[DFT-PBE] RbLi2I3 (rubidium lithium iodide) [No. 71]: volume = 36.4 Å³/atom
[PET-OMAD-S (machine-learned potential)] Hf2TaC3 (hafnium tantalum carbide) [No. 71]: volume = 11.7 Å³/atom
[DFT (LDA)] NaAgSc2Te3Se [P4/mmm]: volume = 23.8 Å³/atom
[PET-MAD-S 1.6 (machine-learned potential)] CsRbPdCl6 (cesium rubidium palladium chloride) [No. 216]: volume = 29.1 Å³/atom
[PET-OMAD-S (machine-learned potential)] IrPtGeSi [No. 26]: volume = 15.1 Å³/atom
[AM05] Ge3C [No. 115]: volume = 17.1 Å³/atom
[DFT-PBEsol] breithauptite (nickel antimonide) [No. 194]: volume = 16.8 Å³/atom; vs experiment: volume = 17.22 Å³/atom (diffraction)
[DFT (r2SCAN)] Zr5ScVTe2 (zirconium scandium vanadium telluride) [No. 38]: volume = 21.8 Å³/atom
[PET-OMat-S (machine-learned potential)] ZnSiN2 [R3m]: volume = 10.8 Å³/atom
[rigid-ion Morse (force field)] Li2SiO3 (lithium metasilicate) [No. 36]: volume = 10.0 Å³/atom; vs experiment: volume = 9.84 Å³/atom (diffraction)
[DFT (r2SCAN)] In2GaAsSb2 [No. 156]: volume = 30.9 Å³/atom
[PET-MAD-S 1.6+D3(BJ) (machine-learned potential)] ordered In0.5Al0.5As0.5Sb0.25P0.25 [No. 6]: volume = 26.0 Å³/atom
[DFT (LDA)] α-gallium(III) oxide [No. 167]: volume = 9.5 Å³/atom; vs experiment: Ga2O3 (C2/m): volume = 10.44 Å³/atom (273 K, diffraction)
[Stillinger-Weber (force field)] CdHgZn2S4 [P3m1]: volume = 22.2 Å³/atom
[DFT (r2SCAN)] zinc blende mercury sulfide: volume = 26.2 Å³/atom; vs experiment: volume = 25.05 Å³/atom (diffraction)
[DFT-PBE] ZnCdIn4O8 [F-43m]: volume = 13.9 Å³/atom